First-principles data

formula; symmetry; system; method; remark; highest phonon wavenumber at q = 0 (without LO–TO splitting) [1/cm]; experimental value
antifluorite lithium sulfide; -; pressurized to 5 GPa; PBE; without LO-TO splitting; 422; Li2S (Fm-3m) at ambient pressure: highest zone-centre phonon = 373 cm⁻¹ (powder, Raman spectroscopy)
osbornite (titanium nitride); -; -; PBEsol; without LO-TO splitting; 536; -
B1 lithium bromide; -; pressurized to 5 GPa; PBE; without LO-TO splitting; 231; LiBr (Fm-3m): highest zone-centre phonon = 171 cm⁻¹ (film, 295 K, far-infrared transmission minimum)
rock salt tantalum carbide; -; +1% biaxial strain parallel to (001), zero out-of-plane strain; r²SCAN; without LO-TO splitting; 541; -
wurtzite CdO; P63mc; -; PET-OMAD-S (machine-learned potential); without LO-TO splitting; 419; CdO (rocksalt, Fm-3m): highest zone-centre phonon = 262 cm⁻¹ (infrared measurements)
trigonal BGaP2; P3m1, No. 156; -; PBEsol+D3; without LO-TO splitting; 713; -
hexagonal MoNbP3Ta; P-6, No. 174; -; PBEsol; without LO-TO splitting; 396; -
AlB2-type scandium diboride; -; (10-10) in-plane biaxial strain of +0.8%; CHGNet 0.3.0 (machine-learned potential); without LO-TO splitting; 655; -
orthorhombic GeNi2Si; Pmm2, No. 25; -; MACE-MPA-0 (machine-learned potential); "doubtful; without LO-TO splitting"; 323; -
trigonal CaMg2P2; P-3m1, No. 164; -; LDA; without LO-TO splitting; 336; -
tetragonal Al3NiPtRh; P4mm, No. 99; -; PBEsol; without LO-TO splitting; 374; -
AgCuPt; F-43m; -; PBEsol; without LO-TO splitting; 231; -
ilmenite-type MgSnO3; R-3; -; PET-OMAD-S (machine-learned potential); without LO-TO splitting; 610; -
rhombohedral GeNNaO; R3m, No. 160; -; MACE-MPA-0 (machine-learned potential); without LO-TO splitting; 879; -
hexagonal CRuZr2; P63/mmc, No. 194; -; PBEsol; without LO-TO splitting; 535; -
AuCu3-type Ga3Sc; -; -2.25% biaxial strain parallel to (111), zero out-of-plane strain; PET-OMAD-S (machine-learned potential); without LO-TO splitting; 276; -